chalcopyrite copper indium diselenide (space group I-42d)
functional: r²SCAN0
isotropic modulus of rigidity: 24.5 GPa
Young's modulus of a randomly oriented polycrystal: 64.9 GPa
isotropic Poisson's ratio: 0.325
C11: 80.3 GPa
C12: 51.5 GPa
C13: 52.6 GPa
experimental value: shear modulus 21.81 GPa (polycrystal, 295 K, from pulse-echo speeds of sound), Young's modulus 68.8 GPa (chalcopyrite, ultrasound), Poisson's ratio 0.35 (polycrystal, 295 K, from pulse-echo speeds of sound)

gadolinium hexaboride (space group Pm-3m)
functional: optB86b-vdW
isotropic modulus of rigidity: 96.3 GPa
Young's modulus of a randomly oriented polycrystal: 243 GPa
isotropic Poisson's ratio: 0.262
C11: 465 GPa
C12: 23.2 GPa
C13: 23.2 GPa
experimental value: Young's modulus 209 GPa (polycrystal, 96.7% dense), C11 467 GPa (single crystal, 200 K, ultrasonic), C12 51 GPa (single crystal, 200 K, ultrasonic)

half-Heusler hafnium nickel tin
functional: BEEF-vdW
isotropic modulus of rigidity: 75.1 GPa
Young's modulus of a randomly oriented polycrystal: 187 GPa
isotropic Poisson's ratio: 0.246
C11: 231 GPa
C12: 68.9 GPa
C13: 68.9 GPa
experimental value: shear modulus 65.9 GPa (half-Heusler, isotropic polycrystal, printed as c44, RUS), Young's modulus 161.1 GPa (half-Heusler, polycrystal, RUS), Poisson's ratio 0.223 (half-Heusler, polycrystal, hot-pressed)

perovskite potassium tantalum oxide
functional: MS2
isotropic modulus of rigidity: 134 GPa
Young's modulus of a randomly oriented polycrystal: 330 GPa
isotropic Poisson's ratio: 0.236
C11: 463 GPa
C12: 81.7 GPa
C13: 81.7 GPa
experimental value: shear modulus 124 GPa, Young's modulus 316 GPa, Poisson's ratio 0.27, C11 431 GPa (cubic, single crystal, 298 K), C12 102.7 GPa (cubic perovskite, single crystal, Brillouin scattering)

hcp osmium
functional: optB88-vdW
isotropic modulus of rigidity: 252 GPa
Young's modulus of a randomly oriented polycrystal: 623 GPa
isotropic Poisson's ratio: 0.237
C11: 714 GPa
C12: 221 GPa
C13: 220 GPa
experimental value: shear modulus 275.2 GPa (single crystal, Hill average of measured single-crystal constants), Young's modulus 620 GPa (hexagonal, 298 K), Poisson's ratio 0.25 (hcp, 298 K, annealed), C11 749.5 GPa (single crystal, 300 K), C12 229.9 GPa (single crystal, 300 K), C13 217.8 GPa (single crystal, 300 K)

monoclinic lead chromate
functional: r²SCAN0
isotropic modulus of rigidity: 21.7 GPa
Young's modulus of a randomly oriented polycrystal: 56.2 GPa
isotropic Poisson's ratio: 0.295
C11: 106 GPa
C12: 20.1 GPa
C13: 27.3 GPa

niobium triselenide (space group P2_1/m)
functional: MS2
isotropic modulus of rigidity: 18.9 GPa
Young's modulus of a randomly oriented polycrystal: 46.2 GPa
isotropic Poisson's ratio: 0.222
C11: 23.4 GPa
C12: 7.9 GPa
C13: 14.3 GPa
experimental value: Young's modulus 250 GPa (298 K, along chain axis, vibrating reed)

In5CoCe (space group P4/mmm)
functional: revTPSS
isotropic modulus of rigidity: 49.0 GPa
Young's modulus of a randomly oriented polycrystal: 122 GPa
isotropic Poisson's ratio: 0.246
C11: 146 GPa
C12: 43.0 GPa
C13: 48.8 GPa

jamesonite FePb4Sb6S14
functional: GGA-PBE
isotropic modulus of rigidity: 12.0 GPa
Young's modulus of a randomly oriented polycrystal: 30.8 GPa
isotropic Poisson's ratio: 0.286
C11: 46.8 GPa
C12: 15.3 GPa
C13: 21.6 GPa

ilmenite FeTiO3 (space group R-3)
functional: PBE+U
isotropic modulus of rigidity: 57.0 GPa
Young's modulus of a randomly oriented polycrystal: 153 GPa
isotropic Poisson's ratio: 0.343

alpha-beryllium hydride
functional: optB88-vdW
isotropic modulus of rigidity: 25.4 GPa
Young's modulus of a randomly oriented polycrystal: 57.4 GPa
isotropic Poisson's ratio: 0.130
C11: 48.9 GPa
C12: 1.3 GPa
C13: 2.3 GPa

gahnite (zinc aluminate)
functional: vdW-DF3-opt2
isotropic modulus of rigidity: 104 GPa
Young's modulus of a randomly oriented polycrystal: 266 GPa
isotropic Poisson's ratio: 0.277
C11: 288 GPa
C12: 154 GPa
C13: 154 GPa
experimental value: shear modulus 95.1 GPa (gahnite, Voigt-Reuss-Hill average, Brillouin scattering), Young's modulus 242 GPa (spinel, ceramic, fully dense), C11 295 GPa (spinel, single crystal, 298 K, Brillouin scattering), C12 163 GPa (spinel, single crystal, 298 K, Brillouin scattering)

Bi12SiO20 (space group I23)
functional: AM05
isotropic modulus of rigidity: 29.8 GPa
Young's modulus of a randomly oriented polycrystal: 75.7 GPa
isotropic Poisson's ratio: 0.272
C11: 114 GPa
C12: 25.7 GPa
C13: 25.7 GPa
experimental value: shear modulus 33 GPa, Young's modulus 84 GPa, Poisson's ratio 0.28, C11 129.8 GPa (cubic, single crystal, 298 K), C12 28 GPa (295 K)

scheelite-type barium tungstate (space group I4_1/a)
functional: rev-vdW-DF2
isotropic modulus of rigidity: 26.0 GPa
Young's modulus of a randomly oriented polycrystal: 68.4 GPa
isotropic Poisson's ratio: 0.316
C11: 97.4 GPa
C12: 56.7 GPa
C13: 43.1 GPa

CoP3 (space group Im-3)
functional: PBE+D3
isotropic modulus of rigidity: 123 GPa
Young's modulus of a randomly oriented polycrystal: 295 GPa
isotropic Poisson's ratio: 0.199
C11: 339 GPa
C12: 74.8 GPa
C13: 74.8 GPa

Ca3Al2Si3O12 (space group Ia-3d)
functional: vdW-DF-cx
isotropic modulus of rigidity: 102 GPa
Young's modulus of a randomly oriented polycrystal: 254 GPa
isotropic Poisson's ratio: 0.240
C11: 309 GPa
C12: 89.1 GPa
C13: 89.1 GPa
experimental value: shear modulus 107 GPa (cubic garnet, single crystal, resonant ultrasound spectroscopy), Poisson's ratio 0.24 (grossular), C11 318.9 GPa (grossular garnet, single crystal, 300 K), C12 91.2 GPa (grossular, garnet, single crystal, 298 K, 99 mol% grossular)